{"compound": "Sr₂IrCuN₂", "space_group": "Pmmm, No. 47", "method": "r2SCAN", "remark": "doubtful", "lowest ω_opt(Γ) (< 0 if imaginary) [cm^-1]": 70.86}
{"compound": "CaN₂Cl₂", "space_group": "C2/m, No. 12", "system": "(001) biaxial strain, ε_∥ = +2.4%, ε_⊥ = 0", "method": "DD-r2SCANH", "theoretical direct band gap [eV]": 10.10}
{"compound": "ZnSe", "space_group": "R3m", "method": "r2SCAN", "average volume per atom [Å³/atom]": 23, "experiment": "ZnSe (F-43m): volume = 22.76 Å³/atom (diffraction)"}
{"compound": "KScS2", "space_group": "R-3m", "method": "LDA", "E_form [eV/atom]": -1.9}
{"compound": "Al₅N₂AsSb₂", "space_group": "R3m, No. 160", "method": "LDA", "density of states within about 0.2 eV of the Fermi energy [states/eV per atom]": 0.320}
{"compound": "LiIrS₂", "space_group": "P3̄m1, No. 164", "method": "PBEsol", "θ_D^el [K]": 335.9}
{"compound": "KRb₃Sr₄BiAs₃", "space_group": "I4mm, No. 107", "method": "optPBE-vdW", "m_h* (harmonic average over directions) [m_0]": 0.941, "energy relative to the composition-weighted average of KRb₃Sr₄Bi₄ and KRb₃Sr₄As₄ in their I4mm forms [meV atom⁻¹]": 9.271}
{"compound": "Zr₂VB₄", "space_group": "Immm, No. 71", "system": "(001) biaxial strain, ε = -2.4%", "method": "HSE06", "average volume per atom [Å³/atom]": 11}
{"compound": "Ge3C", "space_group": "Imm2", "method": "r2SCAN", "E_form [eV/atom]": 0.7}
{"compound": "K2NiF4-type Ca₂SiO₄", "method": "PBE0", "theoretical direct band gap [eV]": 7.709}
{"compound": "La₃Te₂S", "space_group": "P3̄m1, No. 164", "method": "r2SCAN+SOC", "theoretical band gap [eV]": 0.0}
{"compound": "CsCl-type FeAl", "method": "BEEF-vdW", "magnetic moment per atom [μ_B/atom]": 0.4}
{"compound": "ZrCu₂Ge", "space_group": "Fm3̄m, No. 225", "method": "rMS-RPBEl", "density of states within about 0.2 eV of the Fermi energy [states/eV per atom]": 0.372, "avg. Fermi velocity v_F [10⁵ m/s]": 5.495}
{"compound": "TaGa₂Al", "space_group": "I4̄m2, No. 119", "method": "HSE03+SOC", "theoretical band gap [eV]": 0.0}
{"compound": "FeTi", "space_group": "R3̄m, No. 166", "method": "r2SCAN", "bulk modulus K [GPa]": 205}
{"compound": "Cr₂NiPt₅", "space_group": "I4/mmm, No. 139", "method": "PBEsol", "average volume per atom [Å³/atom]": 14}
{"compound": "ordered Sc₀.₅Al₀.₅N", "space_group": "P4/mmm, No. 123", "system": "(001) biaxial strain, ε = +1.6%", "method": "HSE06", "theoretical direct band gap [eV]": 1.856}
{"compound": "cubic BP", "method": "optB88-vdW", "average volume per atom [Å³/atom]": 12, "experiment": "volume = 11.77 Å³/atom (diffraction)"}
{"compound": "TeP₂O₆F₂", "space_group": "P3̄, No. 147", "method": "r2SCAN+D3(BJ)", "remark": "without LO-TO splitting", "top zone-centre optical mode [cm^-1]": 1069}
{"compound": "AgAu2Cu2", "space_group": "C2/m", "method": "HSE06", "density of states within about 0.4 eV of the Fermi energy [states/eV per atom]": 0.220, "maximum zone-centre vibrational frequency of the computational cell [cm^-1]": 165.7, "energy relative to the composition-weighted average of Au₃Cu₂ and Ag₃Cu₂ in their C2/m forms [meV atom⁻¹]": -23.88}
{"compound": "CuGaSTe", "space_group": "I2₁2₁2₁, No. 24", "method": "PBEsol", "E_form [eV/atom]": -0.4}
{"compound": "CNH₆F", "space_group": "R3m, No. 160", "method": "HSE06+D3", "remark": "doubtful: two programs disagree under rVV10", "cell parameter along the c axis [Å]": 13.34}
{"compound": "TaNi₂Ga", "space_group": "Fm3̄m, No. 225", "method": "r2SCAN+rVV10", "density of states within about 0.2 eV of the Fermi energy [states/eV per atom]": 0.508, "avg. Fermi velocity v_F [10⁵ m/s]": 3.922}
{"compound": "Mg₂Cu₂SnSb", "space_group": "P4̄m2, No. 115", "method": "PBEsol", "bulk modulus K [GPa]": 74}
{"compound": "Li₄CuNI₂", "space_group": "Immm, No. 71", "method": "r2SCAN", "theoretical direct band gap [eV]": 1.528}
{"compound": "Mg₂Hg₃Zn₃Se₈", "space_group": "P3m1, No. 156", "method": "LDA", "remark": "doubtful: it includes the strain energy of another functional's geometry", "E_form [eV/atom]": -0.6}
{"compound": "Sr3SeTe2", "space_group": "C2/m", "method": "PBEsol", "average volume per atom [Å³/atom]": 34}
{"compound": "Ba₂SrZn", "space_group": "P4mm, No. 99", "method": "LDA (VWN)", "density of states within about 0.2 eV of the Fermi energy [states/eV per atom]": 1.256, "avg. Fermi velocity v_F [10⁵ m/s]": 3.061}
{"compound": "Ag₂HgSiO₄", "space_group": "I4̄2m, No. 121", "method": "r2SCAN+rVV10", "E_form [eV/atom]": -1.2}
{"compound": "NaRa₂O₆Br", "space_group": "Fm3̄m, No. 225", "method": "PET-MAD-S 1.6 (machine-learned potential)", "bulk modulus K [GPa]": 77}
{"compound": "GaAl₃BP₅", "space_group": "R3m, No. 160", "method": "r2SCAN", "theoretical direct band gap [eV]": 1.180}
{"compound": "TaMo₂", "space_group": "Cmme, No. 67", "method": "LDA", "average volume per atom [Å³/atom]": 16}